{"compound": "MoTiB2", "space_group": "I41md", "system": "on the lattice of MoMnB2", "method": "WC", "DOS near E_F (about ±0.2 eV) [states/eV per atom]": 0.211}
{"compound": "zinc-blende Si0.5Ge0.5", "space_group": "F-43m, No. 216", "method": "DFT (LDA)", "Voigt–Reuss–Hill shear modulus [GPa]": 62.49, "Young's modulus E in the Hill approximation [GPa]": 150.8, "elastic constant C11 [GPa]": 148.8, "elastic constant C12 [GPa]": 54.35, "elastic constant C44 [GPa]": 75.38}
{"compound": "Cu2CdSnO4", "space_group": "P-3m1, No. 164", "method": "MACE-MPA-0 (machine-learned potential)", "elastic constant C44 [GPa]": 11.66}
{"compound": "ordered Hf0.5Zr0.25Ti0.25O2", "space_group": "P2, No. 3", "method": "DFT-r2SCAN", "formation energy from the elements [eV atom⁻¹]": -3.71}
{"compound": "Pb2ZrTiO6", "space_group": "I4mm", "method": "DFT-r2SCAN", "volume [A^3/atom]": 13.6}
{"compound": "Al2PAs", "space_group": "Pmn21", "method": "GW (G0W0@PBE)", "computed lowest direct band-gap energy E_dir [eV]": 2.049}
{"compound": "BaNiSe2", "space_group": "R-3m, No. 166", "system": "(0001)-plane biaxial strain: +1%", "method": "optB88-vdW", "largest local spin magnetic moment μ_spin [μ_B]": 1.177}
{"compound": "CdCl2-type NiCl2", "space_group": "R-3m", "system": "at 3 GPa", "method": "DFT-PBEsol", "magnetization M [μB per atom]": 0.67}
{"compound": "SnCdS2", "system": "2D sheet", "method": "vdW-DF-cx", "electron band mass [mₑ]": 0.38}
{"compound": "half-Heusler MnPdSb", "space_group": "F-43m, No. 216", "method": "DFT-PBEsol", "volume [A^3/atom]": 19.8, "expt.": "volume = 20.16 Å³/atom (diffraction)"}
{"compound": "In2AlAs3", "space_group": "P3m1, No. 156", "method": "DFT-r2SCAN", "volume [A^3/atom]": 26.5}
{"compound": "Cd3Ga2SnO8", "space_group": "Cm, No. 8", "system": "biaxially strained by +2.4% in the (001) plane, cell otherwise fixed", "method": "DFT (LDA)", "electron band mass [mₑ]": 0.13}